Simulation summary

| Crystal | Symmetry | System | Functional | Remark | Result | expt. |
|---|---|---|---|---|---|---|
| HgSe (mercury selenide) | F-43m | at the lattice parameters of HgS | Stillinger-Weber (force field) | - | shear modulus (Hill average) 19.00 GPa; Young's modulus (Hill average) 52.40 GPa; elastic constant C11 91.38 GPa; elastic constant C12 62.77 GPa; elastic constant C44 22.97 GPa; Poisson's ratio (Hill average) 0.379 | unstrained HgSe (F-43m): shear modulus = 14.8 GPa (isotropic average of measured elastic constants), C11 = 59.5 GPa (300 K, 10 MHz ultrasonic pulse-echo), C12 = 51 GPa (single crystal), C44 = 22.7 GPa (ultrasonic wave velocities), Poisson's ratio = 0.361 (isotropic average of measured elastic constants) |
| Si3Ge5 | P-43m | - | DFT-PBE | - | shear modulus (Hill average) 54.12 GPa; Young's modulus (Hill average) 129.4 GPa; elastic constant C11 125.5 GPa; elastic constant C12 43.73 GPa; elastic constant C44 65.32 GPa | - |
| zinc-blende SiGe | F-43m | at 4 GPa | MACE-MPA-0 (machine-learned potential) | - | shear modulus (Hill average) 43.63 GPa; Young's modulus (Hill average) 114.3 GPa; elastic constant C11 137.5 GPa; elastic constant C12 82.11 GPa; elastic constant C44 59.19 GPa | - |
| CuZnGaSb2 (copper zinc gallium antimonide) | Pmmm | - | PET-MAD-S 1.6 (machine-learned potential) | - | shear modulus (Hill average) 11.06 GPa; Young's modulus (Hill average) 31.31 GPa; Poisson's ratio (Hill average) 0.415; longitudinal speed of sound in a polycrystal 3.320 km/s; transverse speed of sound in a polycrystal 1.264 km/s; elastic Debye temperature 154.2 K | - |
| Fe3CoPdNi7 intermetallic | Pmm2 | - | PET-OMat-S (machine-learned potential) | - | shear modulus (Hill average) 92.21 GPa; Young's modulus (Hill average) 224.0 GPa | - |
| NaSbSe2 | R-3m | - | WC | - | shear modulus (Hill average) 22.86 GPa; Young's modulus (Hill average) 57.29 GPa; elastic constant C11 81.92 GPa; elastic constant C12 23.14 GPa; elastic constant C13 24.10 GPa | - |
| Hg3Zn5S8 (mercury zinc sulfide) | P3m1 | - | MACE-MPA-0 (machine-learned potential) | - | shear modulus (Hill average) 23.79 GPa; Young's modulus (Hill average) 63.07 GPa; elastic constant C11 89.66 GPa; elastic constant C12 46.20 GPa; elastic constant C13 38.88 GPa; elastic constant C33 117.4 GPa | - |
| chalcopyrite AgGaS2 | - | - | PET-MAD-S 1.6 (machine-learned potential) | - | shear modulus (Hill average) 19.78 GPa; Young's modulus (Hill average) 53.64 GPa; elastic constant C11 84.09 GPa; elastic constant C12 56.05 GPa; elastic constant C13 53.39 GPa; elastic constant C33 69.92 GPa | shear modulus = 19 GPa, Young's modulus = 52 GPa, C11 = 87.9 GPa (chalcopyrite, Brillouin scattering), C12 = 58.4 GPa (chalcopyrite, Brillouin scattering), C13 = 59.6 GPa (average of published measurements), C33 = 75.8 GPa (tetragonal, single crystal, 298 K) |
| Hf2Nb3N5 (hafnium niobium nitride) | R-3m | - | PET-MAD-S 1.6 (machine-learned potential) | - | shear modulus (Hill average) 106.0 GPa; Young's modulus (Hill average) 275.7 GPa; elastic constant C11 360.9 GPa; elastic constant C12 143.8 GPa; elastic constant C13 182.3 GPa; elastic constant C33 337.4 GPa | - |
| RuV2NbO8 (ruthenium vanadium niobium oxide) | Cmmm | - | SevenNet-0 (machine-learned potential) | - | shear modulus (Hill average) 56.22 GPa; Young's modulus (Hill average) 153.8 GPa | - |
| BaSrTi2O6 | Fm-3m | - | rigid-ion Morse (force field) | - | shear modulus (Hill average) 91.67 GPa; Young's modulus (Hill average) 232.1 GPa; elastic constant C11 239.3 GPa; elastic constant C12 128.3 GPa; elastic constant C44 128.3 GPa; Poisson's ratio (Hill average) 0.266 | - |
| Zn2YNbO6 (zinc yttrium niobium oxide) | Cc | - | MACE-MPA-0 (machine-learned potential) | - | shear modulus (Hill average) 27.82 GPa; Young's modulus (Hill average) 77.09 GPa; Poisson's ratio (Hill average) 0.386; longitudinal speed of sound in a polycrystal 5.460 km/s; transverse speed of sound in a polycrystal 2.356 km/s; elastic Debye temperature 332.5 K | - |
| Cu | Fm-3m | - | GFN1-xTB (tight binding) | - | shear modulus (Hill average) 18.21 GPa; Young's modulus (Hill average) 50.42 GPa; elastic constant C11 88.00 GPa; elastic constant C12 64.59 GPa; elastic constant C44 24.51 GPa; Poisson's ratio (Hill average) 0.384 | shear modulus = 44.1 GPa (polycrystal, 298 K, annealed), Young's modulus = 117 GPa (fcc), C11 = 169 GPa (cubic, 298 K), C12 = 122.5 GPa (fcc), C44 = 75.5 GPa (fcc, single crystal, 298 K), Poisson's ratio = 0.34 (polycrystal, 295 K) |
| ZrTiN2I2 | Pmm2 | - | PET-OMAD-S+D3(BJ) (machine-learned potential) | - | shear modulus (Hill average) 36.40 GPa; Young's modulus (Hill average) 89.98 GPa | - |
| Ti2AgCu | P4mm | - | EAM (force field) | doubtful: it relaxed to a cell whose proportions differ from the given one's by over 8% | shear modulus (Hill average) 28.42 GPa; Young's modulus (Hill average) 77.66 GPa; elastic constant C11 106.0 GPa; elastic constant C12 84.92 GPa; elastic constant C13 97.30 GPa; elastic constant C33 115.5 GPa | - |
| Tl4Au6S5 (thallium gold sulfide) | P31m | - | PET-OMat-S (machine-learned potential) | - | shear modulus (Hill average) 1.86 GPa; Young's modulus (Hill average) 5.21 GPa; elastic constant C11 15.17 GPa; elastic constant C12 9.17 GPa; elastic constant C13 5.86 GPa; elastic constant C33 9.38 GPa | - |
| PtCu5 intermetallic | P-3m1 | - | MACE-MPA-0 (machine-learned potential) | - | shear modulus (Hill average) 58.09 GPa; Young's modulus (Hill average) 154.7 GPa; elastic constant C11 263.1 GPa; elastic constant C12 117.4 GPa; elastic constant C13 92.90 GPa; elastic constant C33 245.4 GPa | - |
| Li3V2SbO6 | C2/m | - | MACE-MPA-0 (machine-learned potential) | - | shear modulus (Hill average) 36.21 GPa; Young's modulus (Hill average) 96.53 GPa; Poisson's ratio (Hill average) 0.333; longitudinal speed of sound in a polycrystal 5.718 km/s; transverse speed of sound in a polycrystal 2.863 km/s; elastic Debye temperature 434.4 K | - |
| CoNiCu intermetallic | I4mm | - | MACE-MPA-0 (machine-learned potential) | - | shear modulus (Hill average) 78.41 GPa; Young's modulus (Hill average) 204.1 GPa; elastic constant C11 300.9 GPa; elastic constant C12 76.19 GPa; elastic constant C13 135.8 GPa; elastic constant C33 246.1 GPa | - |
| Co2PtNiSi4 (cobalt platinum nickel silicide) | Pm | - | GFN1-xTB (tight binding) | doubtful: it relaxed to a cell whose proportions differ from the given one's by over 8% | shear modulus (Hill average) 63.21 GPa; Young's modulus (Hill average) 165.7 GPa; Poisson's ratio (Hill average) 0.310; longitudinal speed of sound in a polycrystal 5.548 km/s; transverse speed of sound in a polycrystal 2.909 km/s; elastic Debye temperature 407.4 K | - |
| InN (indium nitride) | P-6m2 | - | GFN1-xTB (tight binding) | doubtful: the cell is unstable against strain in DFT | shear modulus (Hill average) 23.35 GPa; Young's modulus (Hill average) 65.34 GPa; Poisson's ratio (Hill average) 0.399 | - |
| LaMn4Zn8 intermetallic | I4/mmm | - | PET-OMat-S (machine-learned potential) | - | shear modulus (Hill average) 42.59 GPa; Young's modulus (Hill average) 82.43 GPa; elastic constant C11 163.1 GPa; elastic constant C12 -29.88 GPa; elastic constant C13 -31.43 GPa; elastic constant C33 100.6 GPa | - |
| Al5P2As3 | R3m | - | GFN1-xTB (tight binding) | - | shear modulus (Hill average) 32.01 GPa; Young's modulus (Hill average) 83.04 GPa; elastic constant C11 119.3 GPa; elastic constant C12 47.52 GPa; elastic constant C13 38.51 GPa; elastic constant C33 126.6 GPa | - |
| MgZnAl4O8 (magnesium zinc aluminum oxide) | Cm | - | SevenNet-l3i5 (machine-learned potential) | - | shear modulus (Hill average) 66.33 GPa; Young's modulus (Hill average) 177.8 GPa; Poisson's ratio (Hill average) 0.340; longitudinal speed of sound in a polycrystal 8.438 km/s; transverse speed of sound in a polycrystal 4.154 km/s; elastic Debye temperature 643.5 K | - |